Simulation summary

crystal & symmetry & expt. & functional & remark & formation energy per atom [eV per atom] \\
\hline
Co3Ni3Cd2N2 & P4mm & - & PET-OMat-S (machine-learned potential) & - & 0.0 \\
cubic calcium ruthenium trioxide & - & - & MACE-MPA-0 (machine-learned potential) & - & -1.8 \\
Li$_4$NCl & R$\bar{3}$m, rhombohedral & - & PET-OMat-S (machine-learned potential) & - & -1.0 \\
Li12DyFe & Fm-3c & - & PBE & - & 0.2 \\
TiVO$_4$ & I$\bar{4}$m2, tetragonal & - & PW91 & doubtful: it includes the strain energy of another functional's geometry & -2.8 \\
Mg$_2$TiMnO$_6$ & P4/mmm, tetragonal & - & LDA & not the ground state & -2.5 \\
NaH$_2$Sb$_3$O$_9$ & P$\bar{1}$, triclinic & - & PBE & doubtful: it includes the strain energy of another functional's geometry & -1.2 \\
Sc$_2$GaAlO$_6$ & R3, rhombohedral & - & PBEsol & doubtful: it includes the strain energy of another functional's geometry & -3.0 \\
CuCoNiF$_6$ & P4$_2$nm, tetragonal & - & PBE+U & - & -2.2 \\
CdZn$_2$In$_2$O$_6$ & R3m, rhombohedral & - & SevenNet-l3i5 (machine-learned potential) & - & -1.4 \\
germania (GeO$_2$) & Fm$\bar{3}$m, cubic & GeO2 (phase not stated): formation enthalpy = -580 kJ/mol, or -2.004 eV/atom (298 K) & WC & - & -1.2 \\
ScRh$_5$ & P6/mmm, hexagonal & - & PBE & - & -0.2 \\
Zn$_3$VN$_3$ & P6$_3$/mmc, hexagonal & - & PET-OMAD-S (machine-learned potential) & - & -0.2 \\
CdMgPt$_4$ & P$\bar{6}$, hexagonal & - & LAK & doubtful: it includes the strain energy of another functional's geometry & -0.4 \\
Mg$_2$Zn$_3$S$_3$Se$_2$ & R3m, rhombohedral & - & WC & - & -0.9 \\
zircon-type lutetium phosphate & - & formation enthalpy = -1956 kJ/mol (powder, 298.15 K, oxide-melt solution calorimetry) & PBEsol & - & -3.2 \\